Relaxed structures from a DFT study of Fe on Si's site in HfSiO4 (I41/amd)

They can include metastable forms and reference structures, such as a clean host or a free molecule. Learned potentials proposed many of the starting structures, and made any amorphous part.

A periodic cell (FeHf16O64Si15, charge -2, atomic moments summing to 3.8 μB), relaxed in r2SCAN with forces of up to 0.35 eV/Å left:
96
Lattice="6.5812 -6.5812 5.9708 6.5812 6.5812 5.9708 -6.5812 -6.5812 5.9708" pbc="T T T"
O -1.211 -1.618 2.645
O 1.228 -1.628 2.666
Si 0 -1.632 3.723
Hf 3.249 1.636 3.794
O 3.323 -0.443 4.146
O 3.297 -2.867 4.159
O -0.003 -2.868 4.791
O -0.027 -0.457 4.843
Hf 0 -4.936 5.225
Si 3.291 -1.646 5.225
O 4.479 -4.964 5.606
O -4.48 -4.909 5.608
O -2.068 -4.933 5.658
O 2.069 -4.941 5.658
O 4.527 1.644 5.666
O 2.089 1.658 5.767
O 2.069 -1.64 6.291
O 4.494 -1.615 6.304
Si -3.304 -4.936 6.727
Si 3.304 -4.937 6.726
Hf 6.575 -1.687 6.654
Hf -0.005 -1.645 6.699
Hf 6.591 4.978 6.654
Si 3.332 1.649 6.769
O 6.661 -6.25 6.876
O 6.499 -3.621 6.876
O 0 -6.148 7.115
O 0 -3.725 7.116
O 6.579 0.428 7.142
O 6.583 2.863 7.143
O -3.307 -6.165 7.783
O 3.319 -6.148 7.804
O -3.318 -3.725 7.804
O 3.309 -3.71 7.784
O 3.337 0.426 7.836
O 3.349 2.874 7.834
Hf -3.301 -8.217 8.21
Hf 3.311 -8.207 8.212
Si 0 -4.936 8.208
Fe 6.584 -4.934 8.21
Hf 3.301 -1.656 8.21
Si 6.582 1.645 8.212
O -1.219 -8.18 8.584
O 1.23 -8.169 8.586
O -1.229 -1.703 8.587
O 1.22 -1.692 8.584
O 5.354 -1.663 8.636
O 7.793 -1.674 8.616
O -1.217 -4.939 9.278
O 1.218 -4.934 9.277
O 5.37 1.645 9.304
O 7.793 1.645 9.305
O 7.896 -5.019 9.545
O 5.267 -4.857 9.544
Si 0.005 -8.185 9.651
Si -0.004 -1.687 9.651
Si 6.582 -1.659 9.694
Hf 9.872 1.64 9.72
Hf 3.29 1.651 9.724
Hf 3.333 -4.929 9.768
O 3.299 -9.435 10.116
O 3.283 -7.012 10.125
O 9.881 -2.86 10.124
O 3.261 -2.849 10.116
O 3.286 -0.424 10.129
O 9.864 -0.438 10.116
O 0.012 -9.429 10.652
O -0.012 -0.444 10.653
O -0.002 -6.991 10.753
O 0.001 -2.882 10.753
O 6.609 -2.835 10.812
O 6.586 -0.424 10.763
Hf 0.001 -11.518 11.206
Si 3.289 -8.225 11.195
Hf 0.003 -4.936 11.196
Hf 6.581 -4.937 11.185
Si 3.291 -1.645 11.195
Si 9.874 -1.648 11.196
O 2.055 -4.935 11.638
O 4.493 -4.948 11.739
O 2.076 -8.219 12.265
O 4.499 -8.236 12.275
O 2.089 -1.677 12.275
O 4.513 -1.651 12.261
O 11.087 -1.655 12.267
O 8.665 -1.638 12.275
Si 3.249 -4.941 12.741
Hf 6.587 -1.646 12.67
O 6.581 -6.171 13.126
O 6.583 -3.702 13.126
O 3.233 -6.166 13.804
O 3.244 -3.717 13.807
Hf 3.271 -8.246 14.178
Si 6.581 -4.936 14.181
O 5.347 -4.937 15.236
O 7.816 -4.935 15.236

A periodic cell (FeHf16O64Si15, atomic moments summing to 3.8 μB), relaxed in r2SCAN with forces of up to 0.14 eV/Å left:
96
Lattice="6.5812 -6.5812 5.9708 6.5812 6.5812 5.9708 -6.5812 -6.5812 5.9708" pbc="T T T"
O 1.2 -1.607 2.634
O -1.223 -1.644 2.661
Si -0.001 -1.636 3.731
Hf 3.31 1.66 3.753
O 3.28 -2.847 4.136
O 3.288 -0.417 4.155
O 0.006 -2.863 4.801
O 0.042 -0.436 4.828
Hf 0 -4.936 5.224
Si 3.296 -1.641 5.225
O -4.501 -4.978 5.622
O -2.073 -4.942 5.649
O 2.074 -4.931 5.647
O 4.501 -4.895 5.621
O 4.519 1.649 5.646
O 2.085 1.635 5.68
O 2.089 -1.657 6.314
O 4.52 -1.65 6.295
Si -3.301 -4.935 6.718
Si 3.301 -4.938 6.717
Hf 0.01 -1.649 6.709
Hf 6.599 -1.625 6.695
Si 3.308 1.64 6.736
Hf 6.567 4.916 6.695
O 6.414 -6.184 6.988
O 6.748 -3.688 6.988
O -0.002 -6.151 7.124
O 0.004 -3.722 7.125
O 6.585 0.432 7.135
O 6.576 2.858 7.135
O 3.292 -6.16 7.789
O -3.329 -6.137 7.815
O -3.291 -3.712 7.789
O 3.329 -3.737 7.816
O 3.32 0.418 7.807
O 3.305 2.857 7.812
Hf -3.302 -8.217 8.21
Hf 3.289 -8.229 8.212
Si 0 -4.936 8.203
Fe 6.582 -4.936 8.21
Hf 3.301 -1.657 8.21
Si 6.582 1.645 8.217
O -1.227 -8.198 8.614
O 1.212 -8.213 8.608
O -1.212 -1.66 8.608
O 1.227 -1.675 8.613
O 5.381 -1.684 8.604
O 7.806 -1.647 8.632
O -1.213 -4.932 9.286
O 1.213 -4.941 9.285
O 5.367 1.642 9.295
O 7.796 1.647 9.296
O 5.334 -5.104 9.432
O 7.829 -4.769 9.433
Si -0.005 -8.21 9.683
Hf 3.271 -4.952 9.728
Si 0.005 -1.663 9.684
Si 6.583 -1.656 9.702
Hf 3.295 1.636 9.712
Hf 9.868 1.655 9.708
O 3.285 -9.452 10.126
O 3.269 -7.019 10.114
O 3.295 -2.874 10.124
O 9.895 -2.853 10.114
O 3.303 -0.444 10.107
O 9.88 -0.421 10.126
O -0.01 -9.433 10.739
O 0.01 -0.44 10.74
O 0.003 -7 10.773
O -0.004 -2.874 10.773
O 6.54 -2.856 10.799
O 6.576 -0.429 10.773
Hf 0.001 -11.518 11.156
Si 3.294 -8.229 11.195
Hf 0.002 -4.937 11.197
Hf 6.581 -4.937 11.235
Si 3.286 -1.651 11.195
Si 9.87 -1.643 11.196
O 2.063 -4.939 11.618
O 4.498 -4.926 11.652
O 2.083 -8.205 12.276
O 4.517 -8.221 12.265
O 8.647 -1.653 12.266
O 11.08 -1.668 12.277
O 2.063 -1.642 12.266
O 4.492 -1.634 12.284
Si 3.273 -4.932 12.708
Hf 6.571 -1.642 12.681
O 6.585 -6.159 13.113
O 6.579 -3.714 13.113
O 3.277 -6.149 13.783
O 3.262 -3.709 13.777
Hf 3.293 -8.224 14.178
Si 6.582 -4.936 14.181
O 5.359 -4.933 15.249
O 7.805 -4.939 15.248

A periodic cell (FeHf16O64Si15, charge +2, atomic moments summing to 1.9 μB), relaxed in r2SCAN with forces of up to 0.34 eV/Å left:
96
Lattice="6.5812 -6.5812 5.9708 6.5812 6.5812 5.9708 -6.5812 -6.5812 5.9708" pbc="T T T"
O -1.209 -1.635 2.641
O 1.209 -1.633 2.642
Si 0 -1.635 3.734
Hf 3.404 1.645 3.73
O 3.295 -2.863 4.144
O 3.294 -0.422 4.147
O 0.001 -2.849 4.814
O -0.001 -0.389 4.787
Hf 0 -4.936 5.223
Si 3.292 -1.645 5.225
O -2.089 -4.935 5.636
O 2.09 -4.937 5.635
O 2.081 1.646 5.612
O 4.519 1.646 5.638
O -4.549 -4.937 5.666
O 4.549 -4.935 5.664
O 2.074 -1.642 6.305
O 4.515 -1.644 6.303
Si -3.301 -4.936 6.716
Si 3.302 -4.936 6.715
Hf 0 -1.657 6.719
Hf 6.583 -1.531 6.718
Si 3.292 1.645 6.711
Hf 6.583 4.822 6.719
O 0 -6.154 7.123
O 6.576 -6.172 7.119
O 0.001 -3.719 7.122
O 6.585 -3.695 7.128
O 6.581 0.452 7.131
O 6.582 2.84 7.133
O -3.297 -6.147 7.807
O 3.3 -6.146 7.808
O -3.302 -3.727 7.809
O 3.301 -3.728 7.809
O 3.29 0.431 7.791
O 3.29 2.859 7.792
Hf -3.285 -8.233 8.21
Hf 3.285 -8.233 8.212
Si 0 -4.936 8.186
Fe 6.582 -4.937 8.21
Hf 3.285 -1.64 8.211
Si 6.582 1.645 8.235
O -1.214 -8.229 8.629
O 1.214 -8.228 8.629
O 5.372 -1.654 8.612
O 7.791 -1.653 8.613
O -1.214 -1.646 8.629
O 1.214 -1.645 8.628
O -1.193 -4.936 9.289
O 1.194 -4.936 9.288
O 5.343 -4.941 9.297
O 7.82 -4.95 9.297
O 5.364 1.644 9.297
O 7.799 1.644 9.298
Si 0 -8.226 9.708
Hf 3.177 -4.936 9.705
Si 6.581 -1.657 9.704
Si 0 -1.647 9.708
Hf 3.303 1.645 9.702
Hf 9.86 1.646 9.698
O 3.287 -9.444 10.115
O 3.289 -7.003 10.118
O 3.289 -2.869 10.117
O 9.874 -2.869 10.117
O 3.287 -0.428 10.115
O 9.877 -0.428 10.116
O 0 -9.437 10.808
O 0 -6.999 10.781
O 0 -2.874 10.781
O 6.583 -2.906 10.753
O 0 -0.436 10.807
O 6.581 -0.445 10.787
Hf 0.001 -11.518 11.082
Si 3.29 -8.226 11.195
Hf 0.002 -4.936 11.197
Si 3.29 -1.646 11.195
Si 9.873 -1.646 11.196
Hf 6.581 -4.938 11.309
O 2.063 -4.936 11.61
O 4.502 -4.936 11.584
O 2.067 -8.225 12.273
O 4.509 -8.224 12.275
O 4.509 -1.651 12.275
O 2.068 -1.647 12.273
O 8.655 -1.65 12.276
O 11.096 -1.648 12.274
Si 3.29 -4.936 12.683
Hf 6.581 -1.635 12.691
O 6.582 -6.151 13.106
O 6.582 -3.722 13.106
O 3.293 -6.151 13.762
O 3.292 -3.722 13.762
Hf 3.296 -8.22 14.178
Si 6.582 -4.936 14.181
O 5.367 -4.936 15.256
O 7.797 -4.936 15.256

A periodic cell (FeHf16O64Si15, charge -4), relaxed in r2SCAN with forces of up to 0.20 eV/Å left:
96
Lattice="6.5812 -6.5812 5.9708 6.5812 6.5812 5.9708 -6.5812 -6.5812 5.9708" pbc="T T T"
O -1.215 -1.612 2.658
O 1.23 -1.628 2.669
Si 0.002 -1.654 3.734
Hf 3.228 1.61 3.792
O 3.315 -0.46 4.132
O 3.296 -2.883 4.159
O -0.004 -2.885 4.788
O -0.017 -0.499 4.874
Si 3.279 -1.654 5.213
Hf -0.008 -5.045 5.262
O 4.449 -5.024 5.574
O -4.5 -4.914 5.617
O -2.095 -4.918 5.666
O 2.067 -4.923 5.669
O 4.527 1.637 5.679
O 2.098 1.635 5.758
O 2.075 -1.661 6.296
O 4.491 -1.565 6.265
Hf 6.573 -1.625 6.586
Si -3.322 -4.942 6.732
Si 3.307 -4.948 6.721
O 6.27 -3.594 6.743
Hf -0.001 -1.662 6.707
Hf 6.588 5.087 6.705
Si 3.332 1.642 6.769
O 6.615 -6.15 6.974
O 6.568 0.449 7.114
O -0.01 -6.118 7.231
O -0.004 -3.695 7.154
O 6.583 2.873 7.16
O -3.285 -6.171 7.782
O 3.293 -6.159 7.795
O -3.365 -3.732 7.81
O 3.349 -3.719 7.778
O 3.331 0.421 7.835
O 3.345 2.869 7.828
Hf -3.283 -8.224 8.201
Hf 3.3 -8.217 8.193
Hf 3.35 -1.655 8.205
Si 6.575 1.64 8.22
Si 0.004 -4.883 8.26
Fe 6.642 -4.482 8.279
O -1.234 -8.173 8.596
O 1.256 -8.133 8.568
O -1.227 -1.69 8.609
O 1.236 -1.683 8.611
O 5.358 -1.666 8.583
O 7.821 -1.623 8.578
Si 6.609 -2.572 9.246
O -1.219 -4.877 9.319
O 1.233 -4.874 9.312
O 5.354 1.632 9.296
O 7.802 1.627 9.29
O 7.893 -5.188 9.52
O 5.304 -5.09 9.477
Si 0.023 -8.16 9.608
Hf 3.375 -4.959 9.742
Si 0.004 -1.673 9.668
Hf 3.29 1.639 9.721
Hf 9.859 1.624 9.716
O 3.304 -9.449 10.108
O 3.278 -7.028 10.122
O 3.32 -2.864 10.116
O 9.852 -2.874 10.123
O 3.283 -0.431 10.131
O 9.874 -0.448 10.104
O 0.085 -9.402 10.609
O 0.006 -6.962 10.724
O -0.009 -0.434 10.686
O 0.006 -2.856 10.777
O 6.591 -2.847 10.866
O 6.579 -0.369 10.932
Hf 6.594 -4.974 11.14
Hf -0.026 -11.523 11.219
Si 3.299 -8.241 11.185
Hf 0.004 -4.887 11.214
Si 3.296 -1.654 11.191
Si 9.878 -1.655 11.186
O 2.061 -4.94 11.646
O 4.494 -4.948 11.706
O 2.077 -8.225 12.239
O 4.494 -8.251 12.277
O 2.076 -1.658 12.261
O 4.482 -1.666 12.287
O 8.693 -1.657 12.279
O 11.097 -1.645 12.257
Hf 6.588 -1.566 12.561
Si 3.264 -4.938 12.727
O 6.577 -6.178 13.13
O 6.59 -3.693 13.121
O 3.26 -6.165 13.787
O 3.252 -3.721 13.797
Hf 3.246 -8.239 14.179
Si 6.586 -4.919 14.166
O 5.347 -4.932 15.229
O 7.825 -4.948 15.224

A periodic cell (FeHf16O64Si15, charge -3, atomic moments summing to 2.9 μB), relaxed in r2SCAN with forces of up to 0.24 eV/Å left:
96
Lattice="6.5812 -6.5812 5.9708 6.5812 6.5812 5.9708 -6.5812 -6.5812 5.9708" pbc="T T T"
O -1.221 -1.629 2.66
O 1.223 -1.619 2.663
Si -0.001 -1.631 3.722
Hf 3.246 1.642 3.805
O 3.289 -2.864 4.156
O 3.324 -0.442 4.152
O 0.001 -2.873 4.788
O -0.009 -0.473 4.855
Hf -0.004 -4.939 5.224
Si 3.291 -1.647 5.225
O -4.482 -4.935 5.612
O 4.465 -4.94 5.594
O -2.072 -4.934 5.661
O 2.064 -4.938 5.661
O 4.535 1.646 5.674
O 2.097 1.652 5.792
O 2.072 -1.647 6.293
O 4.495 -1.618 6.3
Hf 6.581 -1.689 6.643
Si -3.311 -4.937 6.733
Si 3.305 -4.937 6.728
Hf -0.002 -1.643 6.701
Hf 6.582 5.003 6.655
O 6.544 -3.598 6.844
Si 3.343 1.647 6.779
O 6.549 -6.253 6.865
O -0.001 -6.148 7.111
O -0.001 -3.727 7.113
O 6.58 0.433 7.144
O 6.581 2.866 7.147
O -3.3 -6.16 7.79
O 3.309 -6.158 7.789
O -3.311 -3.716 7.797
O 3.315 -3.714 7.788
O 3.352 0.423 7.842
O 3.356 2.87 7.844
Hf -3.307 -8.208 8.211
Hf 3.31 -8.208 8.213
Si 0.004 -4.939 8.208
Fe 6.627 -4.894 8.211
Hf 3.309 -1.662 8.21
Si 6.58 1.649 8.212
O -1.222 -8.164 8.576
O 1.226 -8.163 8.577
O -1.224 -1.703 8.584
O 1.226 -1.706 8.579
O 5.358 -1.658 8.629
O 7.802 -1.664 8.624
O -1.212 -4.938 9.277
O 1.221 -4.937 9.273
O 5.369 1.642 9.308
O 7.791 1.643 9.307
Si 0.001 -8.175 9.64
O 5.265 -4.956 9.553
O 7.92 -4.994 9.578
Si 0.003 -1.694 9.645
Si 6.581 -1.666 9.688
Hf 3.283 1.645 9.727
Hf 9.875 1.645 9.716
Hf 3.358 -4.937 9.768
O 3.29 -9.445 10.127
O 3.271 -7.022 10.123
O 3.272 -2.851 10.12
O 9.887 -2.853 10.121
O 3.289 -0.428 10.128
O 9.869 -0.431 10.124
O 0 -9.421 10.627
O 0.008 -0.45 10.64
O 0 -6.983 10.745
O 0 -2.886 10.747
O 6.588 -2.838 10.809
O 6.583 -0.428 10.761
Hf -0.008 -11.516 11.238
Si 3.29 -8.228 11.196
Hf 0.008 -4.931 11.196
Hf 6.582 -4.947 11.153
Si 3.29 -1.646 11.195
Si 9.871 -1.647 11.196
O 2.051 -4.935 11.645
O 4.487 -4.934 11.752
O 2.082 -8.209 12.267
O 4.506 -8.232 12.267
O 2.086 -1.662 12.271
O 11.077 -1.669 12.268
O 4.509 -1.649 12.262
O 8.655 -1.646 12.266
Si 3.243 -4.935 12.746
Hf 6.58 -1.655 12.666
O 6.581 -6.174 13.129
O 6.58 -3.699 13.131
O 3.232 -6.161 13.809
O 3.232 -3.711 13.81
Hf 3.273 -8.244 14.178
Si 6.581 -4.937 14.181
O 5.344 -4.94 15.233
O 7.82 -4.936 15.231

A periodic cell (FeHf16O64Si15, charge -1, atomic moments summing to 4.8 μB), relaxed in r2SCAN with forces of up to 0.28 eV/Å left:
96
Lattice="6.5812 -6.5812 5.9708 6.5812 6.5812 5.9708 -6.5812 -6.5812 5.9708" pbc="T T T"
O -1.216 -1.63 2.652
O 1.219 -1.63 2.655
Si 0.001 -1.638 3.726
Hf 3.285 1.644 3.78
O 3.308 -0.433 4.149
O 3.292 -2.861 4.152
O 0 -2.865 4.799
O -0.001 -0.443 4.829
Hf 0 -4.936 5.224
Si 3.292 -1.644 5.225
O -4.493 -4.935 5.621
O 2.072 -4.938 5.65
O 4.493 -4.938 5.62
O -2.071 -4.936 5.651
O 2.085 1.645 5.727
O 4.522 1.645 5.659
O 2.075 -1.645 6.298
O 4.504 -1.629 6.301
Si -3.299 -4.937 6.724
Si 3.299 -4.936 6.723
Hf 0 -1.646 6.704
Hf 6.583 -1.65 6.668
Hf 6.583 4.94 6.668
Si 3.319 1.645 6.755
O 6.583 -6.242 6.942
O 6.58 -3.63 6.943
O 0 -6.149 7.119
O 0.001 -3.723 7.119
O 6.581 0.431 7.139
O 6.581 2.859 7.14
O -3.305 -6.156 7.795
O 3.307 -6.153 7.797
O -3.306 -3.719 7.798
O 3.306 -3.719 7.796
O 3.326 0.424 7.824
O 3.327 2.866 7.823
Hf -3.299 -8.219 8.21
Hf 3.3 -8.218 8.212
Si 0 -4.936 8.204
Fe 6.582 -4.936 8.21
Hf 3.299 -1.655 8.21
Si 6.582 1.645 8.216
O -1.221 -8.191 8.596
O 1.223 -8.19 8.597
O -1.222 -1.682 8.597
O 1.222 -1.681 8.596
O 5.363 -1.661 8.625
O 7.799 -1.662 8.623
O -1.214 -4.936 9.281
O 1.214 -4.937 9.28
O 5.368 1.644 9.301
O 7.795 1.645 9.302
O 5.276 -4.935 9.478
O 7.887 -4.938 9.478
Si 0 -8.199 9.664
Si 0.001 -1.673 9.664
Si 6.581 -1.654 9.697
Hf 3.292 1.645 9.717
Hf 9.871 1.646 9.713
Hf 3.295 -4.936 9.755
O 3.292 -9.442 10.121
O 3.277 -7.013 10.121
O 3.275 -2.858 10.119
O 9.887 -2.859 10.12
O 3.291 -0.43 10.122
O 9.871 -0.431 10.121
O 0 -9.433 10.692
O 0 -0.44 10.693
O -0.001 -6.996 10.76
O 0 -2.877 10.76
O 6.583 -2.849 10.799
O 6.582 -0.427 10.77
Hf 0.002 -11.518 11.186
Si 3.29 -8.226 11.195
Hf 0.002 -4.937 11.197
Hf 6.581 -4.937 11.205
Si 3.29 -1.647 11.195
Si 9.873 -1.647 11.196
O 2.06 -4.936 11.631
O 4.497 -4.936 11.699
O 2.077 -8.213 12.269
O 4.506 -8.229 12.27
O 2.079 -1.662 12.271
O 11.086 -1.66 12.271
O 4.506 -1.646 12.269
O 8.658 -1.645 12.271
Si 3.263 -4.937 12.727
Hf 6.581 -1.645 12.676
O 6.582 -6.164 13.117
O 6.583 -3.709 13.117
O 3.254 -6.159 13.794
O 3.255 -3.715 13.795
Hf 3.281 -8.236 14.178
Si 6.581 -4.936 14.181
O 5.354 -4.937 15.245
O 7.809 -4.936 15.245

A periodic cell (FeHf16O64Si15, charge +1, atomic moments summing to 2.8 μB), relaxed in r2SCAN with forces of up to 0.12 eV/Å left:
96
Lattice="6.5812 -6.5812 5.9708 6.5812 6.5812 5.9708 -6.5812 -6.5812 5.9708" pbc="T T T"
O -1.209 -1.624 2.642
O 1.209 -1.623 2.642
Si 0 -1.633 3.733
Hf 3.354 1.644 3.741
O 3.29 -2.858 4.143
O 3.294 -0.422 4.151
O 0.001 -2.857 4.804
O 0.001 -0.417 4.815
Hf 0 -4.936 5.223
Si 3.292 -1.645 5.225
O -4.52 -4.937 5.635
O -2.079 -4.937 5.646
O 2.08 -4.937 5.645
O 4.52 -4.936 5.634
O 4.52 1.646 5.642
O 2.087 1.646 5.653
O 2.078 -1.647 6.307
O 4.515 -1.643 6.3
Si -3.303 -4.936 6.717
Si 3.304 -4.936 6.716
Hf 0 -1.654 6.711
Hf 6.583 -1.581 6.707
Si 3.304 1.645 6.728
Hf 6.583 4.872 6.707
O 6.579 -6.148 7.023
O 6.583 -3.724 7.024
O 0.001 -6.151 7.123
O 0.001 -3.721 7.124
O 6.581 0.439 7.133
O 6.581 2.851 7.134
O -3.312 -6.146 7.808
O 3.312 -6.145 7.807
O -3.312 -3.727 7.808
O 3.313 -3.729 7.809
O 3.306 0.427 7.802
O 3.306 2.862 7.803
Hf -3.292 -8.227 8.21
Hf 3.292 -8.226 8.212
Si 0 -4.936 8.195
Fe 6.582 -4.936 8.212
Hf 3.291 -1.647 8.21
Si 6.582 1.645 8.225
O -1.218 -8.212 8.618
O 1.218 -8.212 8.617
O -1.218 -1.661 8.618
O 1.218 -1.661 8.617
O 5.373 -1.667 8.612
O 7.791 -1.667 8.613
O -1.205 -4.937 9.287
O 1.206 -4.937 9.287
O 5.366 1.645 9.296
O 7.797 1.644 9.296
O 5.368 -4.939 9.398
O 7.795 -4.937 9.398
Si 0 -8.215 9.692
Hf 3.226 -4.937 9.716
Si 0 -1.658 9.692
Si 6.581 -1.659 9.704
Hf 3.3 1.645 9.71
Hf 9.863 1.646 9.706
O 3.292 -9.441 10.114
O 3.288 -7.004 10.121
O 3.288 -2.869 10.12
O 9.876 -2.868 10.12
O 3.293 -0.432 10.113
O 9.872 -0.433 10.114
O 0 -9.431 10.766
O 0 -6.998 10.777
O -0.001 -2.875 10.777
O 6.581 -2.875 10.786
O -0.001 -0.442 10.767
O 6.582 -0.435 10.776
Hf 0.001 -11.518 11.115
Si 3.29 -8.226 11.195
Hf 0.002 -4.937 11.197
Si 3.29 -1.647 11.195
Si 9.873 -1.647 11.196
Hf 6.581 -4.937 11.276
O 2.062 -4.936 11.614
O 4.495 -4.936 11.625
O 2.067 -8.224 12.27
O 4.505 -8.228 12.277
O 2.068 -1.648 12.27
O 4.504 -1.644 12.277
O 8.659 -1.645 12.278
O 11.095 -1.649 12.271
Si 3.278 -4.937 12.699
Hf 6.581 -1.637 12.682
O 6.582 -6.157 13.112
O 6.582 -3.716 13.112
O 3.276 -6.155 13.773
O 3.276 -3.718 13.773
Hf 3.29 -8.227 14.178
Si 6.582 -4.936 14.18
O 7.802 -4.936 15.249
O 5.362 -4.936 15.25

A periodic cell (FeHf16O64Si15, charge -3, atomic moments summing to 2.9 μB), relaxed in r2SCAN with forces of up to 0.19 eV/Å left:
96
Lattice="6.5812 -6.5812 5.9708 6.5812 6.5812 5.9708 -6.5812 -6.5812 5.9708" pbc="T T T"
O 0.466 0.332 0.77
O -1.232 -1.673 2.669
O 1.232 -1.641 2.66
Si 0.004 -1.622 3.716
Hf 3.199 1.659 3.774
O 3.293 -0.428 4.139
O 3.304 -2.854 4.165
O 0.02 -2.853 4.796
O 0.002 -0.447 4.837
Hf 0.033 -4.924 5.227
Si 3.296 -1.63 5.225
O 4.519 -4.967 5.623
O -4.403 -4.798 5.552
O -2.024 -4.929 5.665
O 2.106 -4.926 5.662
O 4.53 1.652 5.667
O 2.095 1.628 5.755
O 2.081 -1.627 6.301
O 4.502 -1.618 6.3
Si -3.277 -4.911 6.715
Si 3.342 -4.929 6.742
Hf 6.585 -1.746 6.672
Hf 0.005 -1.632 6.702
Hf 6.587 5.02 6.671
Si 3.336 1.645 6.761
O 6.574 -3.666 6.92
O 0.021 -6.136 7.12
O 0.025 -3.716 7.116
O 6.591 0.423 7.144
O 6.609 2.861 7.135
O 3.299 -6.151 7.808
O -3.321 -6.149 7.762
O -3.292 -3.704 7.796
O 3.31 -3.694 7.789
O 3.353 0.426 7.833
O 3.334 2.874 7.82
Hf -3.303 -8.204 8.203
Hf 3.306 -8.201 8.209
Fe 6.42 -5.252 8.159
Si -0.001 -4.924 8.215
Hf 3.304 -1.65 8.214
Si 6.604 1.646 8.203
O -1.222 -8.172 8.591
O 1.225 -8.164 8.585
O -1.227 -1.722 8.559
O 1.222 -1.671 8.601
O 5.359 -1.654 8.636
O 7.81 -1.67 8.632
O -1.227 -4.928 9.268
O 1.213 -4.917 9.286
O 5.394 1.661 9.301
O 7.812 1.651 9.306
O 7.855 -4.868 9.501
O 5.25 -4.9 9.569
Si -0.023 -1.683 9.65
Si 0.005 -8.163 9.655
Si 6.586 -1.646 9.692
Hf 3.318 1.669 9.707
Hf 9.901 1.653 9.731
Hf 3.321 -4.918 9.778
O 3.312 -9.414 10.099
O 3.268 -7 10.131
O 3.288 -2.833 10.109
O 9.906 -2.843 10.13
O 3.285 -0.408 10.142
O 9.876 -0.423 10.116
O -0.113 -0.429 10.62
O 0.033 -9.403 10.661
O 0.003 -6.972 10.75
O -0.006 -2.873 10.753
O 6.577 -2.808 10.822
O 6.6 -0.408 10.757
Hf 6.587 -4.909 11.148
Hf 0.057 -11.493 11.221
Si 3.292 -8.217 11.192
Hf -0.008 -4.927 11.199
Si 3.301 -1.639 11.198
Si 9.884 -1.63 11.197
O 2.059 -4.926 11.644
O 4.493 -4.901 11.756
O 2.093 -8.217 12.276
O 4.513 -8.222 12.256
O 2.107 -1.731 12.273
O 4.523 -1.627 12.265
O 8.662 -1.637 12.262
O 11.082 -1.614 12.287
Si 3.25 -4.922 12.749
Hf 6.591 -1.633 12.676
O 6.578 -6.166 13.128
O 6.61 -3.687 13.124
O 3.248 -6.156 13.803
O 3.243 -3.708 13.825
Hf 3.281 -8.235 14.182
Si 6.592 -4.926 14.175
O 5.352 -4.896 15.219
O 7.831 -4.938 15.228

A periodic cell (FeHf16O64Si15, charge -3, atomic moments summing to 3.1 μB), relaxed in r2SCAN with forces of up to 0.17 eV/Å left:
96
Lattice="6.5812 -6.5812 5.9708 6.5812 6.5812 5.9708 -6.5812 -6.5812 5.9708" pbc="T T T"
O -1.234 -1.626 2.686
O 1.215 -1.634 2.674
Si -0.004 -1.669 3.741
Hf 3.188 1.635 3.783
O 3.281 -2.87 4.156
O 3.298 -0.446 4.165
O -0.004 -2.918 4.791
O 0.029 -0.517 4.883
Hf 0.008 -5.01 5.215
Si 3.287 -1.66 5.232
O -4.439 -4.993 5.58
O 4.498 -4.907 5.642
O -2.05 -4.958 5.669
O 2.079 -4.948 5.662
O 4.515 1.644 5.673
O 2.079 1.633 5.766
O 2.078 -1.67 6.312
O 4.499 -1.661 6.303
Si -3.296 -4.951 6.728
Si 3.306 -4.944 6.743
Hf -0.001 -1.682 6.718
Hf 6.578 -1.672 6.663
Hf 6.571 5.072 6.703
O 6.889 -3.592 6.792
Si 3.322 1.645 6.769
O 6.596 -6.172 6.961
O 0.004 -6.167 7.112
O 0.005 -3.749 7.124
O 6.595 0.451 7.119
O 6.575 2.879 7.159
O -3.317 -6.165 7.8
O 3.282 -6.173 7.793
O -3.33 -3.72 7.782
O 3.313 -3.727 7.818
O 3.315 0.421 7.832
O 3.333 2.866 7.839
Hf -3.314 -8.215 8.218
Hf 3.29 -8.218 8.218
Si -0.013 -4.958 8.215
Hf 3.297 -1.654 8.217
Si 6.586 1.649 8.209
Fe 6.36 -4.444 8.304
O -1.242 -8.163 8.58
O 1.213 -8.188 8.597
O -1.233 -1.702 8.601
O 1.211 -1.702 8.606
O 7.822 -1.587 8.628
O 5.306 -1.511 8.63
O 1.204 -4.958 9.286
O -1.235 -4.948 9.275
O 5.373 1.616 9.304
O 7.796 1.618 9.307
O 7.845 -4.985 9.516
O 5.244 -5.171 9.569
Si 6.558 -1.794 9.644
Si -0.023 -8.189 9.651
Si -0.013 -1.697 9.673
Hf 3.294 1.627 9.719
Hf 9.883 1.638 9.733
Hf 3.312 -4.949 9.78
O 3.285 -9.457 10.137
O 3.244 -7.033 10.122
O 3.289 -2.863 10.13
O 9.863 -2.859 10.124
O 3.261 -0.442 10.128
O 9.889 -0.428 10.144
O -0.063 -9.441 10.63
O -0.006 -0.457 10.687
O -0.014 -6.994 10.754
O -0.011 -2.892 10.762
O 6.582 -0.512 10.754
O 6.544 -2.887 10.866
Hf 0.032 -11.54 11.248
Si 3.287 -8.233 11.2
Hf 6.584 -4.999 11.182
Hf -0.02 -4.926 11.204
Si 3.275 -1.652 11.205
Si 9.87 -1.653 11.204
O 2.053 -4.935 11.642
O 4.485 -4.914 11.749
O 2.089 -8.165 12.274
O 4.509 -8.24 12.267
O 2.067 -1.665 12.281
O 8.655 -1.667 12.277
O 11.075 -1.656 12.285
O 4.486 -1.649 12.279
Si 3.244 -4.931 12.749
Hf 6.572 -1.672 12.663
O 6.578 -6.194 13.139
O 6.579 -3.717 13.158
O 3.252 -6.156 13.812
O 3.226 -3.712 13.818
Hf 3.263 -8.238 14.184
Si 6.576 -4.957 14.197
O 5.336 -4.969 15.242
O 7.815 -4.961 15.247
